First-principles data

Ge2C [I-4m2]
functional: rVV10
volume per atom: 16 A^3/atom

Cd3SSeTe [No. 44], +2% (001) biaxial strain
functional: PET-OMAD-S (machine-learned potential)
volume per atom: 29 A^3/atom

CuPdNiGa [F-43m]
functional: CHGNet 0.3.0 (machine-learned potential)
volume per atom: 13 A^3/atom

FeCo2 [No. 164]
functional: MEAM (force field)
volume per atom: 11 A^3/atom

sinoite (disilicon dinitride oxide), +2% uniaxial deformation along [001]
functional: r2SCAN meta-GGA
volume per atom: 12 A^3/atom
experimental value: unstrained Si2N2O (Cmc21): volume = 11.70 Å³/atom (diffraction)

In2GaAlSb4 [Pmm2], +2% uniaxial strain along [010]
functional: MACE-MPA-0 (machine-learned potential)
volume per atom: 33 A^3/atom

cubic perovskite cesium calcium fluoride [No. 221], +3% (001) biaxial strain
functional: PET-OMAD-S+D3(BJ) (machine-learned potential)
volume per atom: 18 A^3/atom

PtAgRhAl [No. 47]
functional: AM05
volume per atom: 15 A^3/atom

Pt4PbBi2Sb [No. 25], +1.5% (001) biaxial strain
functional: DFT (PBE)
volume per atom: 23 A^3/atom

LaTiAl2O6 [Imm2]
functional: DFT (PBEsol)
volume per atom: 10 A^3/atom

ScGa2PO7 [No. 8], +1.5% uniaxial deformation along [010]
functional: DFT-LDA
volume per atom: 11 A^3/atom

CsTlBr3 [Fm-3m]
functional: r2SCAN meta-GGA
volume per atom: 40 A^3/atom

NiRu2Zn [P4/mmm]
functional: revPBE
volume per atom: 13 A^3/atom

TiPtS2Se2 [P2/m]
functional: PBE+D3(BJ)
volume per atom: 20 A^3/atom

ordered ZnSn0.5Ge0.5O3 [No. 146], -0.8% (0001) biaxial strain
functional: rigid-ion Morse (force field)
volume per atom: 10 A^3/atom

SRO [No. 140], +2.4% (001) biaxial strain
functional: DFT (PBE)
volume per atom: 13 A^3/atom
experimental value: unstrained SrRuO3 (Pnma): volume = 12.08 Å³/atom (diffraction)

Li2SrGeS4 [No. 121], +0.8% (001) biaxial strain
functional: PBE+D3
volume per atom: 21 A^3/atom
experimental value: unstrained Li2SrGeS4 (I-42m): volume = 20.73 Å³/atom (293 K, diffraction)

Mg3Sc [Pm-3m]
functional: DFT (PBEsol)
volume per atom: 22 A^3/atom

PtIrNi2Si4 [No. 6]
functional: DFT (PBEsol)
volume per atom: 13 A^3/atom

PbTiO2S [No. 123], at a pressure of 5 GPa
functional: DFT (PBE)
volume per atom: 15 A^3/atom

Hf4ZrSe10 [P-3m1], -0.8% biaxial strain in the (0001) plane
functional: rev-vdW-DF2
volume per atom: 25 A^3/atom

SnSi2O6 [No. 5]
functional: DFT (PBE)
volume per atom: 15 A^3/atom

Ga2AlN3 [No. 119]
functional: DFT (PBEsol)
volume per atom: 11 A^3/atom

LiSb3Se8 [P21/c], at 3 GPa
functional: DFT (PBEsol)
volume per atom: 23 A^3/atom